crystal, space group, case, functional, remark, result, experimental value
Ag4Al, Immm, lattice parameters set to Mg4Al values, DFT-PBEsol, -, average distance from each atom to its closest neighbor 3.070 Å; mean distance d_avg of the 12 nearest atoms from the Ag site 3.106 Å, -
SeOF2, P1, at 3 gigapascals, HSE06+D3(BJ), without LO-TO splitting, top zone-centre optical mode 1032 cm-1, -
In6Sb3Te2Se, C2/m, -, LDA (VWN), -, calculated band-gap energy 0.00 eV, -
Zn3STe2, Imm2, -, AM05, -, heat of formation -0.48 eV per atom, -
Ge3Sn, C2/m, -, DFT (LDA), -, volume per atom 24.5 Å3/atom, -
TaVNi6, Cmmm, -, BEEF-vdW, -, heat of formation -0.27 eV per atom, -
HfSn2PtS8, C2/m, "biaxial ε_∥ = -1.5%, (100) plane", DFT-PBEsol, without LO-TO splitting, top zone-centre optical mode 333 cm-1, -
InAl3SbAs3, P3m1, -, r2SCAN+SOC, -, calculated minimum vertical band gap 0.745 eV, -
magnesite (MgCO3), -, -1.5% [1-100] uniaxial strain, DFT-r2SCAN, -, volume per atom 9.2 Å3/atom, "unstrained MgCO3 (R-3c): volume 9.31 Å³/atom (297 K, diffraction)"
Rb2H2Se, C2/c, -, DFT-PBEsol, -, volume per atom 25.1 Å3/atom, -
WIr2Ni, P4/mmm, -, PET-OMat-S (machine-learned potential), without LO-TO splitting, top zone-centre optical mode 192 cm-1, -
CaNi4S6O2, R-3m, -, DFT-HSE06, doubtful, heat of formation -0.59 eV per atom, -